Simulation summary

Calculations on the (110) surface plane of zinc-blende GaSb (F-43m, no. 216) (slab thickness = 8.6 Å) with HSE06@PBE yield a calculated minimum direct energy gap of 1.579 eV. As measured, bulk GaSb (zinc blende, F-43m) has a band gap of 0.81 eV (0 K, temperature-dependent photoluminescence).
With DFT-PBEsol, we obtain for the (100) surface plane of orthorhombic NiGe (Pnma, no. 62) (slab thickness = 10.6 Å) a work function Φ of 4.72 eV.
Calculations on a Ta-for-Nb substitution (Ta_Nb) in δ′-NbN (1-in-18 replacement) with DFT-PBE yield a substitutional energy of 0.16 eV.
Calculations on In substituting for Cd (next to 3 S and 1 Se) in Cd2SSe (P3m1) (1 in 18) with DFT-PBE yield a substitutional energy of 0.66 eV.
Calculations on the (110) surface plane of Si2N2O (Cmc21, no. 36) (slab thickness = 18.9 Å) with PET-OMat-S+D3(BJ) (machine-learned potential) yield a surface energy σ of 2.13 J m⁻².
Calculations on Mo2WTa (Fm-3m, no. 225) with EAM (force field) yield a lowest zone-center optical phonon frequency (negative if imaginary) of 160.3 cm⁻¹.
With DFT-PBE, we obtain for the (11-20) surface plane of Ag3Pd (P-6m2, no. 187) (slab thickness = 5.6 Å) (remark: doubtful) a DOS within ~0.2 eV of EF of 0.396 states/eV per atom.
Calculations on the (010) surface plane of MoWGeSi3 (Amm2, no. 38) (slab thickness = 4.6 Å) with DFT (LDA) (remark: doubtful: it includes the strain energy of another functional's geometry) yield a surface energy σ of 2.32 J m⁻².
Calculations on a 2D sheet of Mg2ClBr3 (P2/m, no. 10) (2 layers thick) with SevenNet-0+D3(BJ) (machine-learned potential) yield an energy of cleavage of 0.17 J m⁻².
With DFT-PBEsol, we obtain for the (100) surface plane of Al2GaInN4 (I-4, no. 82) (slab thickness = 4.6 Å) an ionization potential of 4.37 eV.
Calculations on Na3KTe2O6 (P-3, no. 147) with DFT (LDA) yield a CBM effective mass of 1.51 m_0.
Calculations on NiCoGeSi (Pmm2, no. 25) with DFT-r2SCAN yield a cell parameter a of 2.964 angstrom, a lattice parameter b of 3.360 angstrom, a c lattice constant of 4.763 angstrom, a density ρ of 7.642 g/cm3, a mean NN distance of 2.347 angstrom and a shortest nearest-neighbor distance of 2.325 angstrom.
Calculations on a neutral K monovacancy (V_K) in NbKO3 (P4mm, no. 99) (cell size N_atoms = 30) with DFT-PBEsol (remark: doubtful) yield a total spin moment per cell of 0.476 μB and a maximum local spin moment of 0.039 μB.
With DFT (LDA), we obtain for Fe6ZrSi6 (P6/mmm, no. 191) (remark: not the ground state) a net magnetization of 0.47 μ_B/atom.
Calculations on the (111) surface plane of CeB6 (Pm-3m, no. 221) (slab thickness = 4.7 Å) with DFT (LDA) (remark: doubtful) yield a DOS within ~0.2 eV of EF of 0.896 states/eV per atom and a spin polarization around the Fermi energy of 63.22 %.
With r2SCAN+rVV10, we obtain for a 2D sheet of MoWSe4 (Pmma, no. 51) (1 monolayer) an EA of 3.77 eV.
With DFT-r2SCAN, we obtain for AlNaGe (P4/nmm, no. 129) a formation energy per atom of -0.27 eV/atom.
With WC, we obtain for the (010) surface plane of ZnHg2Mg2Te5 (Cm, no. 8) (slab thickness = 4.5 Å) a calculated band-gap energy of 2.09 eV.
Calculations on a Zn-for-Al substitution (Zn_Al) (site 2 of 4) in Al8Nb3 (C2/m, no. 12) (1-in-24 replacement) with DFT-PBE yield a DOS within ~0.4 eV of EF of 0.405 states/eV per atom.
Calculations on the (100) surface plane of SnGeO4 (Cmmm, no. 65) (slab thickness = 12.9 Å) with DFT-PBEsol yield an ionization potential of 8.00 eV.
With AM05, we obtain for a neutral Zn monovacancy (V_Zn) in B1 ZnO (cell size N_atoms = 32) a calculated widest gap in the density of states around EF of 0.937 eV and a calculated HOMO-LUMO energy gap ΔEHL of 0.000 eV. As measured, undoped ZnO (hexagonal) has a band gap of 3.3 eV (4 K, direct).
Calculations on the (001) surface of stishovite (SiO2) (P42/mnm) (12.1 Å film) with rigid-ion Morse (force field) yield a surface energy σ of 2.40 J m⁻². In experiments on SiO2 (phase not stated), the mean surface energy is 0.287 J/m².
Calculations on a Cl-for-S substitution (Cl_S) (next to 3 Mo) in MoTaS2Se2 (P3m1, no. 156) (biaxial ε∥ = -1.5% on (0001), 12.5% Cl) with PBE+D3(BJ) (remark: doubtful: the average over energy may be far from the value at the Fermi level itself, and can even change the other way) yield a DOS within ~0.4 eV of EF of 0.434 states/eV per atom.
Calculations on the (11-20) surface plane of CuPt-ordered GaInSb2 (slab thickness = 4.5 Å) with DFT-HSE06 yield an EA of 3.61 eV.
Calculations on the (100) surface of Sn2Ge3 (C2/m) (18.7 Å film, hydrogen-capped) with vdW-DF-C09 (remark: doubtful) yield a DOS within ~0.2 eV of EF of 0.026 states/eV per atom.
With DFT-PBE, we obtain for MoWTaP3 (Amm2, no. 38) (remark: doubtful: it includes the strain energy of another functional's geometry) a formation energy per atom of -0.65 eV/atom.
Calculations on a vanadium-for-Cr substitution in a sheet of GeCrTe3 (16.7% V-doped) with DFT-PBE yield an EA of 4.96 eV.
Calculations on the (110) surface plane of NiHfSi (F-43m, no. 216) (slab thickness = 8.1 Å) with DFT-PBEsol yield an ionization potential of 4.04 eV.
Calculations on a neutral Mg-on-Ca antisite (Mg_Ca) (6-fold site) in Ca2Mg4AsBi3 (P3m1, no. 156) (supercell size: 30 atoms, reference: pure elements) with revTPSS (remark: doubtful: it includes the strain energy of another functional's geometry) yield a ΔEf of 1.75 eV.
Calculations on a neutral N interstitial in PtAu (R-3m) (32-atom cell) with DFT-PBE yield a DOS within ~0.4 eV of EF of 0.564 states/eV per atom.
With DFT-PBEsol, we obtain for a N-for-O substitution (N_O) (site 3 of 8) in SnSiO4 (P21, no. 4) (1-in-16 replacement) a substitutional energy of 5.23 eV.
Calculations on Al2GaInSb4 (Cm, no. 8) with DFT-PBEsol yield a V/N of 30.4 Å³/atom.